HfTa3Si4 (space group Pmma) (at 6 GPa) was studied in LDA, where its volume equals 15.1 Å³ per atom.
Within MACE-MPA-0 (machine-learned potential), WFe (space group Cmmm) (-2.4% biaxial strain in the (001) plane) is found to have a volume of 13.3 Å³ per atom.
Within PBE, C6Hf3NbTi2 (space group C2/m, no. 12) is found to have a volume of 11.5 Å³ per atom.
N3NbTa2 (space group Cm, no. 8) (-1% isotropic strain within the (001) plane) was studied in PBE, where its volume equals 10.8 Å³ per atom.
Within PBEsol, ordered Zr0.5Ti0.5O2 (space group Pmn2_1, no. 31) (+1.6% isotropic strain within the (010) plane) is found to have a volume of 19.0 Å³ per atom.
C3Hf3PbSn (space group P3m1, no. 156) (at 6 gigapascals) was studied in PBEsol, where its volume equals 17.7 Å³ per atom.
Within MACE-MPA-0 (machine-learned potential), AsCuF3Li4 (space group P6/mmm, no. 191) (at 1.5 gigapascals) is found to have a volume of 13.5 Å³ per atom.
ordered CdSe0.75Te0.25 (space group P3m1, no. 156) was studied in r²SCAN+D3(BJ)-ATM, where its volume equals 30.0 Å³ per atom.
When CuO (C2/c) is measured, the volume is 10.13 Å³/atom (diffraction). Within r²SCAN, zinc-blende CuO is found to have a volume of 11.2 Å³ per atom.
Within r²SCAN, InNiSn2 (space group P-6m2, no. 187) is found to have a volume of 22.4 Å³ per atom.
Co2Ni (space group Cm) (+2% uniaxial strain along [001]) was studied in r²SCAN, where its volume equals 10.7 Å³ per atom.
In the lab, CdS (P63mc) shows a volume of 25.12 Å³/atom (diffraction). Within Stillinger-Weber (force field), wurtzite CdS is found to have a volume of 24.8 Å³ per atom.
Within PBE, Co12Mg4Nd6Pd (space group Im-3m, no. 229) is found to have a volume of 17.8 Å³ per atom.
When unstrained SZn (8-layer polytype, P63mc) is measured, the volume is 19.71 Å³/atom (diffraction). 8H-SZn (+0.8% isotropic strain within the (0001) plane) was studied in r²SCAN, where its volume equals 19.8 Å³ per atom.
ordered Sn0.125Si0.875 (space group P3m1, no. 156) (+1% isotropic strain within the (0001) plane) was studied in PET-MAD-S 1.6 (machine-learned potential), where its volume equals 22.2 Å³ per atom.
ordered Mo0.5W0.5 (space group Cmm2, no. 35) was studied in EAM (force field), where its volume equals 15.8 Å³ per atom.
ordered HgS0.5Se0.5 (space group P-4m2, no. 115) was studied in r²SCAN (remark: doubtful), where its volume equals 27.9 Å³ per atom.
Within CHGNet 0.3.0 (machine-learned potential), SnPb3S4 (space group Cmmm) (at 2 GPa) is found to have a volume of 25.4 Å³ per atom.
Within PBEsol, ordered Sn0.5Ge0.5 (space group P6_3mc, no. 186) is found to have a volume of 28.8 Å³ per atom.
CoNiSi4 (space group P4/mmm, no. 123) (uniaxial strain ∥ [100]: -1.5%) was studied in PBE, where its volume equals 12.9 Å³ per atom.
ordered Sn0.5Si0.5C (space group P3m1, no. 156) (P3m1 atomic arrangement with 38% mixed pairs) was studied in PET-OMat-S (machine-learned potential), where its volume equals 13.4 Å³ per atom.
Within PET-OMAD-S (machine-learned potential), ordered CsCuBr1.5Cl1.5 (space group Fmm2, no. 42) is found to have a volume of 27.6 Å³ per atom.
Within PET-OMat-S (machine-learned potential), CoNiRuSi6 (space group Imm2, no. 44) is found to have a volume of 13.8 Å³ per atom.
Within AM05, rock-salt PSn (space group Fm-3m, no. 225) is found to have a volume of 21.4 Å³ per atom.
C5GeSi2 (space group Cm, no. 8) was studied in GFN1-xTB (tight binding), where its volume equals 9.9 Å³ per atom.
ordered GaAs0.5Sb0.5 (space group P3m1, no. 156) was studied in MACE-MPA-0 (machine-learned potential), where its volume equals 26.9 Å³ per atom.
Within PBE+SOC, HfN3Ti2 (space group P2/m, no. 10) is found to have a volume of 10.4 Å³ per atom.
Within SevenNet-l3i5 (machine-learned potential), ordered Sn0.5Ge0.25Si0.25O2 (space group I-4, no. 82) is found to have a volume of 10.5 Å³ per atom.
CuGaOSe (space group R3m) (at 1.5 GPa) was studied in WC, where its volume equals 16.1 Å³ per atom.
tetragonal Ruddlesden-Popper Hf2O7Sr3 (space group I4/mmm, no. 139) (uniaxial strain ∥ [110]: -1%) was studied in SevenNet-l3i5 (machine-learned potential), where its volume equals 14.9 Å³ per atom.
Experimentally, AlO4P (P3121) has a volume of 12.86 Å³/atom (diffraction). berlinite (AlO4P) was studied in PBEsol, where its volume equals 13.2 Å³ per atom.
FeVAs2 (space group P-3m1) was studied in PBEsol, where its volume equals 14.3 Å³ per atom.